First-principles data

Measurements on La3Se4 (I-43d) find a volume of 26.45 Å³/atom (diffraction). Within rVV10, Th3P4-type La₃Se₄ is found to have a volume of 28 Å³/atom.
Experiment gives YbPO4 (I41/amd) a volume of 11.52 Å³/atom (diffraction). Within revPBE+D3, xenotime ytterbium phosphate is found to have a volume of 12 Å³/atom.
When ZnBr2 (I41/acd) is measured, the volume is 29.42 Å³/atom (diffraction). Within B3LYP, zinc bromide (I4₁/acd) (remark: it relaxed far from the starting structure) is found to have a volume of 40 Å³/atom.
Within PET-MAD (a learned potential that was trained on r2SCAN), at its own relaxed structure and not DFT's, HfAu (P4/nmm) is found to have a volume of 19 Å³/atom.
YAg₂ (I4/mmm) was studied in vdW-DF3-opt2, where its volume equals 21 Å³/atom.
Measurements on Pr2Te4O11 (C2/c) find a volume of 14.89 Å³/atom (diffraction). Pr2Te4O11 (C2/c) was studied in RPBE, where its volume equals 19 Å³/atom.
When Sm2Ti2O5S2 (I4/mmm) is measured, the volume is 15.22 Å³/atom (diffraction). Within HSE06+D3, Sm₂Ti₂O₅S₂ (I4/mmm) is found to have a volume of 15 Å³/atom.
In the lab, Ca2MgSi2O7 (P-421m) shows a volume of 12.81 Å³/atom (diffraction). Within vdW-DF3-opt2, melilite-type dicalcium magnesium disilicate is found to have a volume of 13 Å³/atom.